[HSE06] RbKPtS2 (Imm2): computed least direct gap = 3.09 eV, computed band gap with spin-orbit coupling = 2.42 eV, computed least direct gap with spin-orbit coupling = 3.01 eV
[HSE06] MoSeS (P-6m2): computed least direct gap = 1.10 eV, computed band gap with spin-orbit coupling = 0.98 eV; vs experiment: MoSeS (Janus 1H monolayer, P3m1): optical gap = 1.75 eV (monolayer, 77 K, photoluminescence)